Computed values

Calculations on rhombohedral Mg4SnSe2Te3 in R3m, rhombohedral (+2% (0001) biaxial strain) with PET-OMat-S (machine-learned potential) (remark: without LO-TO splitting) yield a highest zone-center phonon frequency of 267 cm-1.

Calculations on monoclinic MgPb3Sn2Te6 in C2/m, monoclinic with r2SCAN yield a formation energy of -0.49 eV/atom.

With r2SCAN, we obtain for triclinic CdSc2SeTe3 in P1, triclinic a density of 4.430 g/cm³, a mean distance to the nearest neighbour of 2.686 Å, a lattice constant a of 6.252 Å, a lattice constant b of 6.346 Å, a lattice constant c of 7.674 Å and a mean distance from the Cd site to its 4 nearest neighbours of 2.808 Å.

With PET-OMat-S (machine-learned potential), we obtain for tetragonal Ru3CdSiGe in I4/mmm, tetragonal an elastic constant C44 of 50.38 GPa, a Poisson's ratio (Hill average) of 0.324, a longitudinal speed of sound in a polycrystal of 5.260 km/s, a transverse speed of sound in a polycrystal of 2.684 km/s and an elastic Debye temperature of 366.8 K.

Calculations on wurtzite ZnTe in P63mc, hexagonal (+4.5% uniaxial strain parallel to [0001]) with r2SCAN yield a mean transverse strain of -0.835 %.

Calculations on Y2NiCu in Amm2 with r2SCAN yield a phonon-limited resistivity at 300 K of 24.1 μΩ cm.

With optPBE-vdW, we obtain for triclinic TiTeSe2S2 in P-1, triclinic (+3.6% (100) biaxial strain) a volume of 26.2 Å³/atom.

With PET-OMAD-S (machine-learned potential), we obtain for monoclinic Si2S3O in C2, monoclinic ((010) biaxial strain, ε∥ = +3%, ε⊥ = 0) an energy relative to the unstrained cell of 9.393 meV/atom and a mean in-plane stress, positive in tension of 2.311 GPa.

Calculations on tetragonal CdPbGe2P4 in I-4, tetragonal with MS2 yield a density of states within about 0.4 eV of the Fermi level of 0.143 states/eV per atom.

Calculations on GeSi11 in P3m1 with PBEsol (remark: doubtful: the gap is so narrow that the bands may be inverted) yield a mean electron effective mass of 0.28 m_e.

With AM05, we obtain for rhombohedral InGa4Sb2As3 in R3m, rhombohedral (remark: doubtful: it includes the strain energy of another functional's geometry) a formation energy of -0.17 eV/atom.

With mBJ, we obtain for orthorhombic SnSi3O8 in Pmmm, orthorhombic a hole mass (harmonic mean over directions) of 1.661 m_e.

Calculations on KCsLi2S2 in P4mm with PET-MAD-S 1.6 (machine-learned potential) (remark: without LO-TO splitting) yield a highest zone-center phonon frequency of 393 cm-1.

Calculations on rhombohedral Ca2AsPS6 in R3, rhombohedral with rVV10 yield a formation energy of -1.06 eV/atom.

Calculations on Zr2CuGe in P4/mmm with PBEsol yield a formation energy of -0.45 eV/atom.

With r2SCAN, we obtain for tetragonal CrMn2Ni in P4/mmm, tetragonal (-0.75% uniaxial strain parallel to [100]) (remark: doubtful; without LO-TO splitting) a highest zone-center phonon frequency of 254 cm-1.

With PBEsol, we obtain for BeO2 in Pa-3 (+2% biaxial strain in the (001) plane, other dimensions held) an energy relative to the unstrained cell of 7.496 meV/atom and a mean in-plane stress, positive in tension of 8.749 GPa.

Calculations on trigonal In4Sb2S3 in P-3m1, trigonal with r2SCAN+D3(BJ) yield a density of 5.953 g/cm³, a mean distance to the nearest neighbour of 2.731 Å, a lattice constant a of 3.957 Å, a lattice constant c of 16.44 Å and a mean distance from the In site to its first shell of neighbours of 2.770 Å.

With PBEsol, we obtain for tetragonal MgPtNiZn in I-4m2, tetragonal a bulk modulus of 149 GPa.

With HSE06, we obtain for monoclinic MgAs2 in P21/m, monoclinic a calculated band gap of 0.00 eV.

With PET-OMAD-S (machine-learned potential), we obtain for rhombohedral Al4C3 in R-3m (+0.75% biaxial strain in the (11-20) plane) a volume of 11.6 Å³/atom. In experiments on unstrained Al4C3 (R-3m), the volume is 11.42 Å³/atom (diffraction).

Calculations on orthorhombic HfTi2Os3Al6 in Imm2, orthorhombic with r2SCAN yield a density of 9.401 g/cm³, a mean distance to the nearest neighbour of 2.639 Å, a lattice constant a of 4.360 Å, a lattice constant b of 13.08 Å, a lattice constant c of 6.239 Å and a mean distance from the Os site to its 14 nearest neighbours of 2.859 Å.

With r2SCAN, we obtain for AlCu3 in P4/mmm a density of 7.478 g/cm³, a mean distance to the nearest neighbour of 2.556 Å, a lattice constant a of 3.614 Å, a lattice constant c of 3.699 Å and a mean distance from the Al site to its 12 nearest neighbours of 2.576 Å.

With BLYP, we obtain for trigonal CaMg2Sb2 in P-3m1, trigonal (+0.5% uniaxial strain parallel to [11-20]) an energy relative to the unstrained cell of 0.152 meV/atom and a uniaxial stress, positive in tension of 0.325 GPa.